First-principles data

| compound | space group | system | theory | volume [Å3/atom] | experimental value |
|---|---|---|---|---|---|
| theta-Al2O3 | C2/m, no. 12 | at 2.5 GPa | rigid-ion Morse (force field) | 8.8 | Al2O3 (C2/m) at ambient pressure: volume 9.37 Å³/atom (diffraction) |